1. Y4Al3N7 (yttrium aluminum nitride) (R3m): PBEsol lowest zone-center optical phonon frequency (negative if imaginary) 68.26 cm-1
2. Sr2P (strontium phosphide) (I41/amd): PBEsol (remark: doubtful) ab-plane electron-phonon resistivity at 300 K 211.4 uOhm cm, phonon resistivity ρ_ph parallel to c at T = 300 K 195.1 uOhm cm, electron-phonon mass enhancement parameter λ 0.437, mean free path l_e of conduction electrons at 300 K 2.345 nm
3. LiRuF6 (lithium ruthenium fluoride) (P312), +2% biaxial strain in the (11-20) plane: CHGNet 0.3.0 (machine-learned potential) lowest zone-center optical phonon frequency (negative if imaginary) 76.86 cm-1
4. thortveitite-type scandium pyrogermanate (C2/m), -3% biaxial strain in the (100) plane: optB88-vdW atomic volume 12.3 Å^3/atom
5. HfNb2S6 (hafnium niobium sulfide) (P-31m): TM density of electronic states g(E) within roughly 0.2 eV on either side of the Fermi level 0.547 states/eV per atom
6. Fe-Rh-In compound FeRh2In (R-3m), +2% biaxial strain in the (0001) plane: r2SCAN (remark: not the ground state) strain perpendicular to the (0001) plane -1.493 %
7. WFe3Si2 (tungsten iron silicide) (P4/mmm), +1.5% uniaxial strain along [100], other dimensions held: SevenNet-0 (machine-learned potential) lowest zone-center optical phonon frequency (negative if imaginary) 94.47 cm-1
8. cubic cesium silver bismuth bromide, +1% biaxial strain in the (001) plane: r2SCAN energy relative to the unstrained structure 0.867 meV per atom, mean in-plane stress σ_∥ (positive = tensile) 0.407 GPa
9. Ti-W-Ru compound TiWRu2 (Cmcm): HISS density of electronic states g(E) within roughly 0.2 eV on either side of the Fermi level 0.554 states/eV per atom
10. Ba-Mg-Cu compound BaMgCu (P4/nmm): WC (remark: doubtful: it relaxed to a cell whose proportions differ from the given one's by over 8%) lowest zone-center optical phonon frequency (negative if imaginary) 60.27 cm-1
11. cadmium cyanamide (R-3m): r2SCAN atomic volume 8.8 Å^3/atom
12. ordered Cd0.5Hg0.5S0.5Te0.5 (Pmm2), +1.6% biaxial strain in the (001) plane: GAM energy relative to the unstrained structure 1.645 meV per atom, mean in-plane stress σ_∥ (positive = tensile) 0.593 GPa
13. Mg4HgSSe4 (R3m): PBEsol formation energy from the elements -1.04 eV per atom
14. Se2 Sn3 Te1 (P21/m): MACE-MPA-0 (machine-learned potential) atomic volume 29.3 Å^3/atom
15. ordered CaIn1.5Ga0.5Te4 (Pm), +3.6% biaxial strain in the (010) plane: HSEsol lowest zone-center optical phonon frequency (negative if imaginary) 20.77 cm-1
16. TaWAs2 (tantalum tungsten arsenide) (Imm2), on the lattice of TaNbAs2: LDA calculated band gap E_g 0.00 eV
17. 2H-tantalum diselenide (P63/mmc), +1.6% uniaxial strain along [1-100], other dimensions held: HSE06+D3(BJ) (remark: without LO-TO splitting) highest phonon wavenumber at q = 0 (without LO–TO splitting) 280 cm-1
18. Cs2Li4BiSb (Pmm2): r2SCAN conduction-band effective mass 0.22 mₑ
19. TiNbAlC (titanium niobium aluminum carbide) (P-6m2): rev-vdW-DF2 density of electronic states g(E) within roughly 0.2 eV on either side of the Fermi level 0.343 states/eV per atom
20. Au1 Cs5 O2 Te1 (P4/mmm): DD-r2SCANH calculated band gap E_g 3.34 eV
21. Hg1 In1 P1 Te1 (R3m): r2SCAN+SOC density of electronic states g(E) within roughly 0.2 eV on either side of the Fermi level 0.018 states/eV per atom
22. ScInS2 (scandium indium sulfide) (R-3m): r2SCAN direction-averaged hole mass m_h (harmonic mean) 0.293 mₑ
23. Rh-Pt-Zn-Cd compound Rh3Pt6Zn2Cd (C2/m): r2SCAN average distance from Zn to its 12 nearest neighbors 2.741 Å, average distance from Cd to its 12 nearest neighbors 2.780 Å
24. ordered Sc0.75Ga0.25N (Pmmm): r2SCAN formation energy from the elements -1.67 eV per atom
25. Ge2 Si2 Ta1 W1 (Amm2): OFR2 atomic volume 14.7 Å^3/atom
26. scandium antimonide (P63/mmc), at 0.5 GPa: r2SCAN relative volume variation -0.708 %
27. Au2 Mg1 Se3 Sn1 Te1 (Cm): r2SCAN (remark: without LO-TO splitting) highest phonon wavenumber at q = 0 (without LO–TO splitting) 288 cm-1
28. PbGe (lead germanide) (Cm), at 3 GPa: mTASK density of electronic states g(E) within roughly 0.2 eV on either side of the Fermi level 0.145 states/eV per atom
29. V5Pb (Cmmm): PBEsol Θ_D (elastic) 390.6 K
30. LiLuS2 (R-3m): HSE06 calculated band gap E_g 2.98 eV
31. dipotassium ditelluride (Pbam), -2.4% biaxial strain in the (001) plane: PET-MAD-S 1.6 (machine-learned potential) atomic volume 34.3 Å^3/atom; vs expt.: unstrained KTe (P63/mmc): volume 42.70 Å³/atom (diffraction)
32. cadmium aluminate (P-42m): HSE06 atomic volume 13.1 Å^3/atom